First-principles data

* KErS2 (space group P63/mmc, no. 194): DFT-PBEsol lattice parameter a 3.988 Å, cell parameter along the c axis 14.39 Å, ρ_calc 4.533 g/cc, avg. NN distance rNN 2.825 Å
* TiHf2TaSi4 (space group Pmmm, no. 47): DFT-r2SCAN lattice parameter a 3.721 Å, b-axis lattice constant 4.624 Å, cell parameter along the c axis 7.537 Å, ρ_calc 8.938 g/cc, avg. NN distance rNN 2.622 Å
* In2SbAs (space group P-4m2), +0.5% uniaxial strain along [110]: DFT-r2SCAN lattice parameter a 4.499 Å, cell parameter along the c axis 12.60 Å, ρ_calc 5.552 g/cc, avg. NN distance rNN 2.731 Å, shortest bond length from Sb to its first coordination sphere 2.811 Å, d_max from Sb to its first coordination shell 2.813 Å
* TiW7 (space group P4/mmm, no. 123): DFT-r2SCAN lattice parameter a 4.481 Å, cell parameter along the c axis 6.328 Å, ρ_calc 17.45 g/cc, avg. NN distance rNN 2.741 Å
* Cd6TiO8 (space group Fm-3m): DFT-HSE06 lattice parameter a 9.330 Å, ρ_calc 6.954 g/cc, avg. NN distance rNN 2.172 Å, shortest bond length from Cd to its first coordination sphere 2.333 Å, d_max from Cd to its first coordination shell 2.358 Å
* L12 Pt3Sn (space group Pm-3m), +2% uniaxial strain along [111]: DFT-r2SCAN lattice parameter a 4.035 Å, ρ_calc 17.80 g/cc, avg. NN distance rNN 2.828 Å, shortest bond length from Pt to its first coordination sphere 2.828 Å, d_max from Pt to its first coordination shell 2.878 Å, ⟨ε⊥⟩ -0.659 %; vs observed: unstrained Pt3Sn (L1_2, Pm-3m): a = 4 Å
* ordered SnS1.5Te0.5 (space group P3m1, no. 156): rev-vdW-DF2 lattice parameter a 3.766 Å, cell parameter along the c axis 12.30 Å, ρ_calc 5.068 g/cc, avg. NN distance rNN 2.675 Å, shortest bond length from Te to its first coordination sphere 2.955 Å, d_max from Te to its first coordination shell 2.955 Å
* chromium mononitride (space group I4/mmm, no. 139), +1% isotropic strain within the (110) plane: DFT-r2SCAN lattice parameter a 2.958 Å, cell parameter along the c axis 4.185 Å, ρ_calc 5.988 g/cc, avg. NN distance rNN 2.078 Å, shortest bond length from N to its first coordination sphere 2.078 Å, d_max from N to its first coordination shell 2.105 Å; vs observed: unstrained CrN (cubic, Fm-3m): density = 6.14 g/cm³ (theoretical)
* HfMo6P4 (space group P-6m2, no. 187), under 1.5 GPa pressure: DFT-r2SCAN lattice parameter a 7.571 Å, cell parameter along the c axis 3.246 Å, ρ_calc 9.050 g/cc, avg. NN distance rNN 2.486 Å, shortest bond length from Mo to its first coordination sphere 2.423 Å, d_max from Mo to its first coordination shell 2.893 Å
* C4H4O2 (space group P21, no. 4): HSE06+D3 lattice parameter a 3.858 Å, b-axis lattice constant 7.066 Å, cell parameter along the c axis 7.634 Å, ρ_calc 1.368 g/cc, avg. NN distance rNN 1.124 Å, lattice angle β of the conventional cell 101.3 degrees; vs observed: a = 7.887, b = 7.121, c = 3.937 Å (single crystal, single-crystal X-ray diffraction, on the paper's own axes)
* In2B2Al3As7 (space group R3m): DFT-r2SCAN lattice parameter a 3.936 Å, cell parameter along the c axis 68.42 Å, ρ_calc 4.648 g/cc, avg. NN distance rNN 2.330 Å
* Rb2Cu2STe (space group Amm2): DFT-HSE06 lattice parameter a 5.194 Å, b-axis lattice constant 5.310 Å, cell parameter along the c axis 15.41 Å, ρ_calc 3.576 g/cc, avg. NN distance rNN 2.646 Å, shortest bond length from Te to its first coordination sphere 2.453 Å
* Co3Ni2 (space group P4/mmm, no. 123): DFT-r2SCAN lattice parameter a 2.447 Å, cell parameter along the c axis 17.84 Å, ρ_calc 9.146 g/cc, avg. NN distance rNN 2.447 Å
* MgLaNi2Ga2 (space group P-3m1), +2.4% biaxial strain in the (0001) plane: DFT-r2SCAN lattice parameter a 4.303 Å, cell parameter along the c axis 6.948 Å, ρ_calc 6.259 g/cc, avg. NN distance rNN 2.609 Å, shortest bond length from Mg to its first coordination sphere 2.685 Å, d_max from Mg to its first coordination shell 2.860 Å
* Cu6CoNi (space group P-6m2, no. 187): DFT-r2SCAN lattice parameter a 2.500 Å, cell parameter along the c axis 16.66 Å, ρ_calc 9.187 g/cc, avg. NN distance rNN 2.500 Å
* ordered PbS0.4Se0.2Te0.4 (space group I4mm, no. 107), under 1.5 GPa pressure: DFT-r2SCAN lattice parameter a 4.382 Å, cell parameter along the c axis 31.33 Å, ρ_calc 7.919 g/cc, avg. NN distance rNN 2.937 Å, shortest bond length from Se to its first coordination sphere 2.888 Å, d_max from Se to its first coordination shell 3.099 Å